DFT results

With HSE, we obtain for intermetallic ScAg4 (I4/m) a density of states within about 0.4 eV of the Fermi level of 0.292 states/eV per atom and a highest zone-centre vibration of the computed cell of 207.8 cm⁻¹.
With GGA-PBEsol, we obtain for the strontium palladium oxide SrPdO3 (P6322) a static dielectric constant of 11.
With GFN1-xTB (tight binding), we obtain for Ga3BP4 (P-4m2) a shear modulus (Hill average) of 43.58 GPa, a Young's modulus (Hill average) of 111.5 GPa, an elastic constant C11 of 145.7 GPa, an elastic constant C12 of 41.00 GPa, an elastic constant C13 of 61.80 GPa and an elastic constant C33 of 139.6 GPa.
With SCAN, we obtain for the gold palladium arsenide AuPd5As (P4/mmm) a density of states within about 0.2 eV of the Fermi level of 0.449 states/eV per atom.
Calculations on scheelite-type YVO4 (I41/a) with PET-OMAD-S (machine-learned potential) yield a mean lattice thermal conductivity at 300 K of 6.661 W/(m K), a lattice thermal conductivity across the c axis at 300 K of 7.200 W/(m K), a lattice thermal conductivity along the c axis at 300 K of 5.582 W/(m K) and a mean lattice thermal conductivity at 300 K with a single isotope of each element of 6.664 W/(m K). Experimentally, YVO4 (I41/amd) has a thermal conductivity of 12.1 W/(m K) (along c, 295 K, quasi-one-dimensional flash method) and a thermal conductivity of 8.9 W/(m K) (in the basal plane, 295 K, quasi-one-dimensional flash method).
Calculations on ordered Hf0.5Zr0.5O2 (Pc) with HSE yield a calculated band gap of 5.6 eV.
Calculations on the lithium telluride Li3Te (Pm-3m) (lattice fixed to that of Ag3Te) with r²SCAN yield a resistivity at 300 K of 24 μΩ cm.
With r²SCAN, we obtain for intermetallic WNbCu3Al3 (P4mm) a resistivity at 300 K of 58 μΩ cm.
Calculations on intermetallic Ni2CuGa (P4/mmm) ([110]–[001] shear strain: +2.25%) with GGA-PBEsol (remark: without LO-TO splitting) yield a highest zone-center phonon of 283 cm-1.
With SevenNet-0 (machine-learned potential), we obtain for TiVGe (P-62m) a volume of 15 Å³/atom.
With r²SCAN, we obtain for intermetallic Y3TiRu4 (P4/mmm) a density of 8.237 g/cm³, a mean distance to the nearest neighbour of 2.829 Å, a lattice constant a of 3.284 Å, a lattice constant c of 13.44 Å and a mean distance from the Ti site to its 8 nearest neighbours of 2.726 Å.
Calculations on intermetallic Ti2WRh (P4/mmm) with r²SCAN yield a resistivity from phonons at 300 K (in the basal plane) of 13.69 μΩ cm, a resistivity from phonons at 300 K (along c) of 18.23 μΩ cm, an electron-phonon coupling constant λ of 0.333 and an electrons' mean free path at 300 K of 8.289 nm.